Simulation summary

1. InCoO₄ (space group #14): LDA (remark: doubtful: it includes the strain energy of another functional's geometry) E_f -1.3 eV atom⁻¹
2. ZnCu₂Au (space group #123): optB88-vdW volume 14 Å³/atom
3. S (space group #154), +1.5% uniaxial strain along [0001]: TASK calculated VBM–CBM gap 2.8 eV; vs measured: unstrained S (orthorhombic, Fddd): band gap = 2.6 eV
4. BaS₂ (space group #71): B3PW91 calculated VBM–CBM gap 2.5 eV; vs measured: BaS2 (C2/c): band gap = 2.7 eV (film, 295 K, optical transmission)